DFT results

GW (G0W0@PBEsol) gives RbSe (No. 71) (on the lattice of KSe) a calculated smallest direct gap of 3.389 eV.
r2SCAN+D3(BJ) predicts that H5NF2 (No. 44) (remark: without LO-TO splitting) has a top optical phonon of 3408 cm⁻¹.
DFT-r2SCAN predicts that Mg3Zn3S2Se4 (Cm) (+2% uniaxial strain along [010]) has an energy relative to the unstrained cell of 1.872 meV/atom and a uniaxial stress, positive in tension of 1.274 GPa.
rVV10 predicts that GeSb2Te4 (R3m) (+1% uniaxial strain along [11-20]) has a lattice constant a of 4.322 Å, a lattice constant c of 43.07 Å, a density of 5.872 g/cm³, a mean distance to the nearest neighbour of 3.020 Å, a shortest distance from Te to its first shell of neighbours of 2.873 Å and a longest distance from Te to its first shell of neighbours of 3.364 Å. In experiments on unstrained GeSb2Te4 (stable, layered, R-3m), the density is 6.467 g/cm³ (calculated from lattice parameters).
DFT-r2SCAN gives BaCdGa2Al (No. 119) an energy of formation of -0.42 eV per atom.
DFT-PBEsol gives Tl3H2Br (No. 71) (at 1.5 GPa) a volume of 20.9 Å³ per atom.
DFT (LDA) predicts that MgLa2SiO6 (I4/m) (remark: doubtful: it includes the strain energy of another functional's geometry) has an energy of formation of -3.62 eV per atom.
PET-MAD-S 1.6 (machine-learned potential) predicts that RbNaZnF6 (No. 149) (on the lattice of RbNaHgF6) has a lowest optical phonon at the zone centre (negative if imaginary) of 70.56 cm⁻¹.
r2SCAN+rVV10 predicts that Sn2CuO2Cl2 (No. 12) has a mean distance from the Cu site to its 2 nearest neighbours of 1.918 Å.
DFT-r2SCAN gives MgVGe (No. 129) a volume of 16.6 Å³ per atom.
DFT-r2SCAN gives LiC (No. 71) a volume of 11.6 Å³ per atom. Experiment gives it a volume of 11.99 Å³/atom (diffraction).
DFT-PBEsol predicts that Hf2Zr3VN6 (No. 189) has a net moment of 0.04 μB per atom.
DFT (LDA) predicts that hcp Au (No. 194) (started as hcp) (remark: doubtful: it includes the strain energy of another functional's geometry) has an energy relative to the fcc structure of 3.51 meV/atom.
DFT-PBEsol gives RuRhGaGe (F-43m) (remark: without LO-TO splitting) a top optical phonon of 207 cm⁻¹.
DFT-PBEsol gives Cd2HgS2Te (Imm2) (-1.5% biaxial strain in the (010) plane) (remark: without LO-TO splitting) a top optical phonon of 281 cm⁻¹.
DFT-r2SCAN gives Ta2NbWRu2 (No. 65) a volume of 16.1 Å³ per atom.
DFT-HSE06 predicts that Ti2ZrMoN4 (No. 187) (remark: doubtful: it includes the strain energy of another functional's geometry) has an energy of formation of -1.18 eV per atom.
HSE03+SOC predicts that Hf2TaN3 (Immm) has a density of states within about 0.2 eV of the Fermi level of 0.275 states/eV per atom.
DFT-PBEsol predicts that LiBeSb (No. 216) has a volume of 17.8 Å³ per atom. When LiBeSb (P63mc) is measured, the volume is 16.78 Å³/atom (diffraction).
PBEsol+SOC predicts that Ru2Co3 (C2/m) has a density of states within about 0.4 eV of the Fermi level of 1.292 states/eV per atom, a largest spin moment on one atom of 1.673 μB and a largest orbital moment on one atom, in size of 0.074 μB.
DFT-PBEsol gives ordered CaAg4Zn0.5Hg0.5 (No. 187) an energy of formation of -0.18 eV per atom.
DFT-HSE06 gives YTaN2 (No. 194) (remark: without LO-TO splitting) a top optical phonon of 693 cm⁻¹.
DFT-PBEsol predicts that Ga2Al2PN3 (No. 156) has an energy of formation of -0.60 eV per atom.
DFT-PBEsol gives TiRh7 (No. 225) (+3% biaxial strain in the (001) plane) a calculated band gap of 0.00 eV.